DFT results

## Ta3W2Ru (P4/mmm), (101) surface, 12.1 Å film
DFT (r2SCAN) results
density of states within about 0.2 eV of the Fermi energy: 0.648 states/eV per atom

## Mg3ZnGe2O8 (R-3m)
vdW-DF-C09 results
remark: doubtful
reciprocal of the direction-averaged inverse hole effective mass: 1.391 m_e

## K3BiO4 (P-1), neutral missing O atom (site 1 of 4), supercell size: 32 atoms
DD-RSH-CAM results
calculated largest gap near EF: 3.841 eV
calculated gap between the highest occupied and lowest unoccupied levels: 3.841 eV

## Ca2PtZn3Ga4 (P-4m2), neutral Pt on the Ga site (site 2 of 3), supercell size: 30 atoms
DFT (r2SCAN) results
average nearest-neighbor outward relaxation at the defect site: -0.038 Å
greatest distance moved by any host atom: 0.121 Å

## Pu2BiSb (P4/mmm)
DFT (r2SCAN) results
magnetic moment per atom: 2.51 μB per atom

## Nb2GaC MAX phase, Ge-for-C substitution, substituted fraction x = 1/8
r²SCAN-L results
density of states within about 0.4 eV of the Fermi energy: 0.467 states/eV per atom

## ε-Fe5Al8, Ni-for-Fe substitution (12-fold site), substituted fraction x = 1/10
r²SCAN+rVV10 results
ΔE_sub: -0.36 eV

## Pt2Cu (001) surface (I4/mmm), d_slab = 5.6 Å
SCAN+rVV10 results
remark: doubtful: it includes the strain energy of another functional's geometry
surface energy σ: 2.43 J m-2

## Sr3Ca3As4P2 (P-62m)
DFT-PBEsol results
energy relative to the composition-weighted average of Ca3As2P and Sr3As2P in their P-62m forms: 13.25 meV per atom

## In2Al2PSb3 (Cm)
PET-MAD-S 1.6 (machine-learned potential) results
cell volume per atom: 29.7 A^3/atom

## BaLaCuS3 (010) surface (P2_1/m), d_slab = 6.1 Å
hybrid DFT (HSE06) results
conduction band minimum below the vacuum level: 2.58 eV

## LaBiAl2O6 (R3), Ti-for-Bi substitution, substituted fraction x = 1/4
DFT-PBEsol results
ΔE_sub: -2.33 eV

## Hf5In (10-10) surface (P-62m), d_slab = 14.1 Å
DFT (LDA) results
density of states within about 0.2 eV of the Fermi energy: 1.138 states/eV per atom

## Co6Pd2Ni (C2/m)
PET-OMat-S (machine-learned potential) results
Hill-averaged shear modulus GH: 80.44 GPa
Hill-averaged Young's modulus: 207.2 GPa
maximum phonon frequency at Γ (simulation cell): 252.7 cm^-1
νH: 0.288
vL (polycrystal): 5.289 km/s
polycrystalline transverse sound velocity: 2.885 km/s

## Hf2MoPtSi2 (110) surface (Pmc2_1), d_slab = 10.1 Å
SCAN+rVV10 results
WF: 4.78 eV

## Fe2Pd8Al (C2/m), (001) surface, 11.6 Å film
DFT-PBEsol results
density of states within about 0.2 eV of the Fermi energy: 0.771 states/eV per atom
spin polarisation in the vicinity of the Fermi level: -43.31 %
maximum site-projected spin moment: 3.331 Bohr magnetons

## Fe2Pt3 (100) surface (Fdd2), d_slab = 6.9 Å
DFT (r2SCAN) results
WF: 5.16 eV

## Y4SiSeS2 (P2/m)
hybrid DFT (HSE06) results
density of states within about 0.4 eV of the Fermi energy: 0.279 states/eV per atom

## AgZnPO4 (I-4)
hybrid DFT (HSE06) results
cell volume per atom: 14.5 A^3/atom
experimental value: AgZnPO4 (P21/c): volume 14.08 Å³/atom (296 K, diffraction)

## zinc-blende MgSe (F-43m)
WC results
cell volume per atom: 26.2 A^3/atom

## La2Ni2O5 (C2/c), Cl substituting for O (4-fold site), 1 in 20
DFT (r2SCAN) results
a: 7.909 Å
b lattice parameter: 7.824 Å
c-axis length: 7.677 Å
⟨d⟩ from the doped site to its 2 NNs: 2.182 Å
volumetric strain based on volume per atom: 4.286 %

## VCu5Al2 (Pmmm), neutral Al-on-Cu antisite (next to 8 Cu), 32-atom cell
HSE12 results
density of states within about 0.4 eV of the Fermi energy: 0.168 states/eV per atom
net spin magnetic moment per cell: 0.000 Bohr magnetons
maximum site-projected spin moment: 2.385 Bohr magnetons

## Zr2CuAg3Si4 (C222)
optPBE-vdW results
cell volume per atom: 16.8 A^3/atom

## Ta3Mo (110) surface (Fm-3m), d_slab = 9.2 Å
hybrid DFT (HSE06) results
WF: 4.83 eV